Computed values

PBE predicts that layered perovskite Ta2SrLi2O7 (I4/mmm, No. 139) (+1.5% uniaxial strain along [001]) has a mean transverse strain of -0.213 %. In the lab, SnCs2Br2I4 (alloy, Fm-3m) shows an optical gap of 1.4 eV (film, UV-vis-NIR absorption edge). HSE06@PBE gives SnCs2Br2I4 (Imm2, No. 44) (+0.8% uniaxial strain along [001]) a computed band gap of 1.25 eV. PBEsol predicts that ordered Mg0.5Zn0.5O (Pmmn, No. 59) (+2% biaxial strain in the (010) plane) (remark: without LO-TO splitting) has a top optical phonon of 526 cm⁻¹. r2SCAN gives ordered Sr0.5Ca0.5HfO3 (Cmmm, No. 65) a volume of 13.4 Å³ per atom. PBEsol predicts that Al3Sc4N7 (R-3m, No. 166) (+2% biaxial strain in the (0001) plane, other dimensions held) has a computed smallest direct gap of 1.600 eV. PBE predicts that PtCo2RuSi8 (P2/m, No. 10) has a computed band gap of 0.00 eV. HSE06 gives Ba2TiSnO6 (P4/mmm) a computed band gap of 3.49 eV. Experimentally, Pd (Fm-3m) has a shear modulus of 43 GPa (polycrystal, coarse-grained, fully dense), a Young's modulus of 117 GPa (99.5% purity), a C11 of 227.1 GPa (single crystal, 300 K) and a C12 of 176.1 GPa (fcc). LDA gives Pd a density of states within about 0.2 eV of the Fermi level of 2.049 states/eV per atom, a mean Fermi velocity of 3.074 10⁵ m/s, a shear modulus (Hill average) of 58.80 GPa, a Young's modulus (Hill average) of 162.4 GPa, an elastic constant C11 of 271.9 GPa and an elastic constant C12 of 204.3 GPa. LDA gives SrNi2As2 (I4/mmm) (+2.4% biaxial strain in the (001) plane) a density of states within about 0.2 eV of the Fermi level of 0.558 states/eV per atom. LDA predicts that Al2CoO4 spinel (-3.6% uniaxial strain along [110]) (remark: doubtful) has a mean electron mass of 2.23 electron masses. PET-MAD-S 1.6 (machine-learned potential) gives ordered Sc0.4In0.2Al0.4N (R-3m, No. 166) (+3% biaxial strain in the (0001) plane) a volume of 10.8 Å³ per atom. PBEsol gives NiPt5Ge3Si (Amm2, No. 38) (+1.5% shear strain between [010] and [100]) a computed band gap of 0.00 eV.